{"compound": "CaYS₂", "space_group": "P6₃/mmc", "system": "Zr-on-Ca substitution (ZrCa), on 1 of 8 sublattice sites", "method": "r²SCAN", "substitution energy [eV]": 1.90}
{"compound": "ZrPd₁₄In", "space_group": "P4/mmm", "system": "neutral Pd vacancy defect (VPd) (site 1 of 5), 32-atom supercell, referenced to the pure elements", "method": "r2SCAN+D3(BJ)-ATM", "defect formation energy [eV]": 1.64}
{"compound": "Rb2WClI3Br2", "space_group": "Cm", "method": "HSE06", "remark": "doubtful", "theoretical band gap [eV]": 0.50}
{"compound": "BaLaAuTe₃", "space_group": "P2₁/m", "system": "neutral Ba-on-La antisite defect (BaLa), 24-site supercell", "method": "PBEsol", "mean outward shift of the defect site's first shell of neighbours [Å]": 0.118, "largest shift of a host atom [Å]": 0.305}
{"compound": "Pd3Bi3Sb", "space_group": "R-3", "method": "HSE06", "density of states within about 0.4 eV of the Fermi level [states/eV per atom]": 0.393}
{"compound": "ordered Zr₀.₅Ti₀.₅VSi₄", "space_group": "P1", "system": "neutral N interstitial (Nᵢ), 36-site supercell", "method": "HSE06", "density of states within about 0.4 eV of the Fermi level [states/eV per atom]": 0.313}
{"compound": "delafossite AgAlO₂", "space_group": "R3̄m", "system": "Ge-on-Ag substitution (GeAg), doped with 14.3% germanium", "method": "DSH", "theoretical widest gap near the Fermi level [eV]": 1.448, "theoretical gap between filled and empty levels [eV]": 0.000, "net spin moment of the cell [μB]": 1, "largest spin moment on one atom [μB]": 0.278, "experiment": "undoped AgAlO2 (3-layer polytype, R-3m): band gap 3.2 eV (powder, diffuse reflectance)"}
{"compound": "Cs₂PdH₂", "space_group": "I4/mmm", "system": "Ba-on-Cs substitution (BaCs), on 1 of 10 sublattice sites", "method": "r2SCAN+D3(BJ)+SOC", "remark": "doubtful: it includes the strain energy of another functional's geometry", "substitution energy [eV]": -0.36}